At the DFT-PBE level, sodium metasilicate in Cmc21 (remark: doubtful: it includes the strain energy of another functional's geometry) shows a formation energy of -2.28 eV per atom. In experiments on Na2SiO3 (Cmc21), the formation enthalpy is -1561.4 kJ/mol (single crystal, 298.15 K, solution calorimetry).
According to DFT-PBEsol, TaNbO4F2 in Pmmm (3/3 SL) has a mean electron effective mass of 0.57 electron masses.
At the DFT-PBEsol level, InGaSeS in Pm (3/3 SL) shows a density of 5.498 g/cm³, a mean distance to the nearest neighbour of 2.488 Å, a lattice constant a of 4.391 Å, a lattice constant b of 11.68 Å, a lattice constant c of 10.45 Å and a β of the conventional cell of 90.34 °.
At the DFT-PBEsol level, HfSn3S8 in R-3m shows a formation energy of -0.67 eV per atom.
According to rVV10, a freestanding sheet of chromium diselenide has a formation energy of -0.29 eV per atom.
At the WC level, CoIr in P-3m1 (2/2 SL) shows a density of states within about 0.4 eV of the Fermi level of 1.102 states/eV per atom, a spin polarisation near the Fermi level of -3.27 % and a largest spin moment on one atom of 1.610 μB.
According to PBE+D3(BJ), a freestanding sheet of indium monoselenide (bilayer, one layer rotated by 180°, Se at the hollow site) has a binding energy of the two layers of 0.299 J/m².
According to DFT-PBE, ordered TaAs0.25P0.75 in Cm has a mean distance from Ta to its 6 nearest neighbours of 2.563 Å.
At the DFT-PBE level, LaYBr3Cl3 in P-6 (1 + 1 superlattice) shows a mean electron effective mass of 2.01 electron masses.
According to WC, ordered NbAs0.5P0.5 in Cm has a calculated band gap of 0.00 eV.
According to DFT-PBEsol, TiSiC2 in P63mc has a mean electron effective mass of 0.65 electron masses.
According to DFT-r2SCAN, B27 titanium monosilicide has a lattice constant a of 6.510 Å, a lattice constant b of 3.633 Å, a lattice constant c of 4.992 Å, a density of 4.273 g/cm³, a mean distance to the nearest neighbour of 2.477 Å and a mean distance from Ti to its 7 nearest neighbours of 2.620 Å. As measured, TiSi (Pnma) has a = 6.55, b = 3.64, c = 4.99 Å (published cell of synthetic TiSi, on the paper's own axes) and a density of 4.34 g/cm³ (FeB type).
At the rVV10 level, ordered PdSi0.5Ge0.5 in Pmc21 (1/1 SL) (remark: doubtful: it includes the strain energy of another functional's geometry) shows a formation energy of -0.38 eV per atom.
According to DFT (LDA), a sheet of BiSbS3 (two layers, turned 180°, S over S) has an ionization potential of 6.03 eV.
At the DFT-PBEsol level, ordered Cs0.5Rb0.5O in Pmmn (3/3 SL) shows a mean electron effective mass of 0.63 electron masses.
At the PBEsol+D3 level, HgZnSeS in R3m (1/1 SL) shows a highest zone-centre vibration of the computed cell of 288.1 cm⁻¹.
At the PBE+D3 level, a freestanding sheet of SnZnSe2 (2L, parallel orientation, Se eclipsing Se) (remark: doubtful) shows an ionization potential of 6.16 eV.
According to r²SCAN+SOC, Th2N2BrCl in P4mm (1/1 SL) has a mean electron effective mass of 0.71 electron masses.
At the revPBE level, Hg2PbGeO6 in R-3 (1/1 SL) shows a volume of 13.2 Å³ per atom.
According to PET-OMat-S (machine-learned potential), Co2AgCuSn4 in P2/m has a shear modulus (Hill average) of 33.09 GPa, a Young's modulus (Hill average) of 87.87 GPa and a highest zone-centre vibration of the computed cell of 239.1 cm⁻¹.
According to vdW-DF2, a freestanding sheet of ScSbSeTe2 (remark: doubtful) has an ionization potential of 5.95 eV.
At the PW91 level, TaW2 in Fmmm shows a calculated band gap of 0.00 eV.
At the SevenNet-l3i5 (machine-learned potential) level, MnFeCo2Pd2Ni2 in Pmmm (1/1 SL) shows a volume of 12.4 Å³ per atom.
According to PET-OMat-S (machine-learned potential), CoNiSi4 in P4/mmm has a volume of 12.9 Å³ per atom.